compound & space group & case & theory & remark & volume [Å³/atom] & experimental value \\
\hline
Br2CsF2Rb & #107 & - & r2SCAN+D3(BJ) & - & 28.3 & - \\
titanium indium aluminum carbide Ti2InAlC & #123 & - & DFT-PBEsol & - & 14.5 & - \\
Ru-Ag-Zn compound RuAgZn2 & #123 & - & DFT-HSE06 & - & 14.3 & - \\
Be2PbSeSnTe3 & #6 & - & BEEF-vdW & - & 29.1 & - \\
cadmium zinc telluride CdZn3Te4 & #115 & - & DFT-HSE06 & - & 30.5 & - \\
magnesium bismuth arsenide Mg2Bi3As & #5 & - & DFT-PBEsol & - & 29.5 & - \\
AsS2Sb3Se4 & #8 & - & DFT (LDA) & - & 23.7 & - \\
copper aluminum thallium selenide Cu2AlTlSe4 & #82 & - & PET-OMAD-S (machine-learned potential) & - & 23.1 & - \\
silver zinc germanide AgZnGe & #216 & - & vdW-DF3-opt1 & - & 18.7 & - \\
SrPb4Se5 & Immm & - & DFT-HSE06 & - & 29.7 & - \\
Cs5FH4 & #12 & - & HISS & - & 30.7 & - \\
F2GaO6ScSe2 & #6 & - & DFT-PBEsol & - & 13.5 & - \\
zirconium tungsten boride ZrWB4 & #71 & - & PET-OMat-S (machine-learned potential) & - & 9.5 & - \\
Eu-Ag-Sn compound EuAgSn3 & #107 & - & PBEsol+U & - & 27.0 & - \\
yttrium tungsten nitride YWN3 & #161 & -3% axial strain in the [11-20] direction & PET-OMat-S+D3(BJ) (machine-learned potential) & - & 12.1 & - \\
Ta-Cr-Fe compound Ta2CrFe & #225 & under biaxial strain of +2% in the (001) plane & DFT-r2SCAN & - & 14.7 & - \\
H2TeTi & #8 & - & HISS+SOC & - & 11.8 & - \\
scandium zinc aluminum oxide ScZnAlO4 & #160 & -1.2% axial strain in the [0001] direction & rVV10 & - & 11.2 & - \\
Co-Pd-Al compound Co2PdAl3 & #123 & - & MACE-MPA-0 (machine-learned potential) & - & 12.5 & - \\
B1 calcium oxide & - & 12 GPa & AFQMC & - & 12.8 & CaO (Fm-3m) at ambient pressure: volume = 13.94 Å³/atom (298 K, diffraction) \\
S3SeTe2Zr3 & #8 & - & rVV10 & - & 26.8 & - \\
BMgN2Na & #119 & - & DFT-PBEsol & - & 14.8 & - \\
barium metatantalate (BaTa2O6) & #162 & - & PET-OMat-S (machine-learned potential) & - & 16.1 & - \\
rutile molybdenum dioxide & #136 & - & DFT-HSE06 & - & 11.3 & volume = 11.02 Å³/atom (diffraction) \\
Ba2IP & #166 & - & AM05 & - & 39.9 & - \\
MnSi4 & I4/mmm & - & HSE12 & doubtful & 14.8 & - \\
CsBaP & P4/nmm & - & DFT-PBEsol & - & 41.3 & - \\
Mg-Ca compound Mg3Ca & #221 & - & PET-OMAD-S (machine-learned potential) & - & 26.4 & - \\
pyrite-type platinum diarsenide & - & - & HISS+SOC & - & 17.6 & volume = 17.70 Å³/atom (diffraction) \\
Rh-Ni compound RhNi & #123 & - & DFT (LDA) & - & 11.7 & - \\
AsBa2HgSb & #11 & - & DFT-PBEsol & - & 35.3 & - \\
HfMo4Se10 & P-3m1 & - & rVV10 & - & 21.9 & - \\